First-principles data

With PBEsol, we obtain for B1 ScAs (remark: without LO-TO splitting) a highest Γ-point phonon frequency of 248 cm-1.

With PBEsol, we obtain for NaNGeO [R3m, No. 160] (remark: without LO-TO splitting) a highest Γ-point phonon frequency of 1011 cm-1.

With PBEsol, we obtain for Al₂YScN₄ [P4mm, No. 99] (remark: without LO-TO splitting) a highest Γ-point phonon frequency of 802 cm-1.

With PET-OMat-S (machine-learned potential), we obtain for TiSi₂C₃ [I4̄m2, No. 119] (remark: without LO-TO splitting) a highest Γ-point phonon frequency of 792 cm-1.

With PET-OMAD-S (machine-learned potential), we obtain for CaNi2Ge2 [I4/mmm] (remark: without LO-TO splitting) a highest Γ-point phonon frequency of 260 cm-1.

Calculations on half-Heusler AlLiSi (+2% biaxial strain parallel to (110)) with MACE-MPA-0 (machine-learned potential) (remark: without LO-TO splitting) yield a highest Γ-point phonon frequency of 340 cm-1.

With PET-OMAD-S (machine-learned potential), we obtain for SnAg [I4₁/amd, No. 141] (remark: without LO-TO splitting) a highest Γ-point phonon frequency of 133 cm-1.

Calculations on cristobalite-like BPO₄ with PBEsol (remark: without LO-TO splitting) yield a highest Γ-point phonon frequency of 1099 cm-1.

Calculations on epsilon-ZrH₂ [I4/mmm, No. 139] with PBEsol (remark: without LO-TO splitting) yield a highest Γ-point phonon frequency of 1303 cm-1.

Calculations on AlB2-type ScB₂ (at 1.5 GPa) with PBE (remark: without LO-TO splitting) yield a highest Γ-point phonon frequency of 758 cm-1.

With MACE-MPA-0 (machine-learned potential), we obtain for CsCl-type MoTa (remark: without LO-TO splitting) a highest Γ-point phonon frequency of 192 cm-1.

Calculations on half-Heusler PtMgSb [F4̄3m, No. 216] with LDA (remark: without LO-TO splitting) yield a highest Γ-point phonon frequency of 244 cm-1.

With PET-OMAD-S (machine-learned potential), we obtain for TiB₂ [P6/mmm, No. 191] (cell parameters taken from ZrB₂) (remark: without LO-TO splitting) a highest Γ-point phonon frequency of 726 cm-1.

With PET-OMAD-S (machine-learned potential), we obtain for rock-salt ZrC [Fm-3m] (at 1.5 GPa) (remark: doubtful: the result may have an error that comes from the set-up or the analysis; without LO-TO splitting) a highest Γ-point phonon frequency of 404 cm-1. Measurements on ZrC (Fm-3m) at ambient pressure find a zone-centre TO phonon of 13 THz (zone-centre optical mode, TO and LO not distinguished).

With PET-OMAD-S (machine-learned potential), we obtain for ilmenite-type TiMgO₃ (at 2.5 GPa) (remark: without LO-TO splitting) a highest Γ-point phonon frequency of 705 cm-1. As measured, TiMgO3 (R-3) at ambient pressure has a highest zone-centre phonon of 714 cm⁻¹ (powder, 293 K, Raman spectroscopy).

Calculations on MgZn2O3 [I4/mmm] (-1.5% uniaxial strain along [001]) with PBEsol (remark: without LO-TO splitting) yield a highest Γ-point phonon frequency of 530 cm-1.

Calculations on CsO₃Br [R3m, No. 160] with PBEsol (remark: without LO-TO splitting) yield a highest Γ-point phonon frequency of 776 cm-1.

With PET-OMat-S (machine-learned potential), we obtain for Al₃P₂As [I4̄m2, No. 119] (remark: without LO-TO splitting) a highest Γ-point phonon frequency of 432 cm-1.

Calculations on chalcopyrite GaLiTe₂ (at 1 GPa) with PBEsol (remark: without LO-TO splitting) yield a highest Γ-point phonon frequency of 344 cm-1. In the lab, GaLiTe2 (I-42d) at ambient pressure shows a highest zone-centre phonon of 340 cm⁻¹ (Raman and infrared spectra).

With PBEsol, we obtain for B₂AsSb [R3m, No. 160] (+4.5% biaxial strain parallel to (112̄0)) (remark: without LO-TO splitting) a highest Γ-point phonon frequency of 617 cm-1.

With MEAM (force field), we obtain for rock-salt TiN [Fm3̄m, No. 225] (-2.4% [110] uniaxial strain) (remark: without LO-TO splitting) a highest Γ-point phonon frequency of 570 cm-1.

With PET-OMAD-S (machine-learned potential), we obtain for B1 NaF (at 6 GPa) (remark: without LO-TO splitting) a highest Γ-point phonon frequency of 300 cm-1. Measurements on NaF (Fm-3m) at ambient pressure find a highest zone-centre phonon of 250.5 cm⁻¹.

Calculations on NaCl-type LaP with PBEsol (remark: without LO-TO splitting) yield a highest Γ-point phonon frequency of 168 cm-1.

With PBEsol, we obtain for PtRu₅ [R32, No. 155] (remark: without LO-TO splitting) a highest Γ-point phonon frequency of 250 cm-1.

Calculations on rock-salt NbC [Fm-3m] with PET-OMat-S (machine-learned potential) (remark: without LO-TO splitting) yield a highest Γ-point phonon frequency of 476 cm-1. In experiments on it, the zone-centre TO phonon is 17 THz (zone-centre optical mode, TO and LO not distinguished).

With PET-OMAD-S (machine-learned potential), we obtain for L12 SnPt₃ [Pm3̄m, No. 221] (remark: without LO-TO splitting) a highest Γ-point phonon frequency of 171 cm-1.

Calculations on Heusler GaNi₂Zr with PET-OMAD-S (machine-learned potential) (remark: without LO-TO splitting) yield a highest Γ-point phonon frequency of 222 cm-1.

Calculations on AlB2-type NbB₂ [P6/mmm, No. 191] (-2% [112̄0] uniaxial strain) with PBEsol (remark: without LO-TO splitting) yield a highest Γ-point phonon frequency of 858 cm-1.

With PET-OMat-S (machine-learned potential), we obtain for Mo₃Ta₂ [R3̄m, No. 166] (remark: without LO-TO splitting) a highest Γ-point phonon frequency of 237 cm-1.

Calculations on otavite (CdCO3) [R-3c] (+0.75% uniaxial strain along [0001]) with PBEsol (remark: without LO-TO splitting) yield a highest Γ-point phonon frequency of 1388 cm-1. When unstrained CdCO3 (R-3c) is measured, the highest zone-centre phonon is 1393 cm⁻¹ (powder, Raman at ambient conditions).

With LDA, we obtain for alpha-Ta₂C [P3̄m1, No. 164] (at 9 GPa) (remark: without LO-TO splitting) a highest Γ-point phonon frequency of 700 cm-1.

With PBEsol, we obtain for ordered AlP₀.₅Sb₀.₅ [P4̄m2, No. 115] (at 1 GPa) (remark: without LO-TO splitting) a highest Γ-point phonon frequency of 392 cm-1.